Simulation summary

Task: estimate the SCAN+rVV10 result for Ba$_2$ZnSn [No. 44] (remark: doubtful).
Answer: density of states within about 0.2 eV of the Fermi level 0.748 states/eV per atom

Task: estimate the DFT-HSE06 result for Ba4BiTe2Br [I4/mmm].
Answer: elastic constant C33 53.05 GPa, elastic constant C44 10.70 GPa, Poisson's ratio (Hill average) 0.251, longitudinal speed of sound in a polycrystal 3.017 km/s, transverse speed of sound in a polycrystal 1.740 km/s and elastic Debye temperature 163.5 K

Task: estimate the r2SCAN+rVV10 result for IrGa$_4$Al [No. 140] (under biaxial strain of -2.4% in the (001) plane).
Answer: volume 16 Å³ per atom

Q: What does DFT-HSE06 give for Ti6RuTeSe [P-6] (on the lattice of Zr6RuTeSe)?
A: The density of states within about 0.2 eV of the Fermi level is 0.778 states/eV per atom.

Task: estimate the DFT-r2SCAN result for orthorhombic antiperovskite Ca$_3$SiO [No. 62] (pressure: 4.5 GPa).
Answer: volume 20 Å³ per atom
When Ca3SiO (Pnma) at ambient pressure is measured, the volume is 20.98 Å³/atom (diffraction).

Task: estimate the evGW0@r2SCAN result for Cu2ZnSnS4 [Fmm2].
Answer: theoretical band gap 0.6 eV

Task: estimate the PET-OMAD-S (machine-learned potential) result for La2AsBi [P4/mmm].
Answer: energy relative to the R-3m order 69.02 meV/atom

Task: estimate the DFT-HSE06 result for Li$_4$Sr$_4$Bi$_3$Sb [No. 107] (+1.5% [100] uniaxial strain, lateral dimensions fixed).
Answer: theoretical smallest direct gap 1.216 eV, hole mass (harmonic mean over directions) 0.209 m_e, energy relative to the unstrained cell 1.349 meV/atom and uniaxial stress, positive in tension 0.974 GPa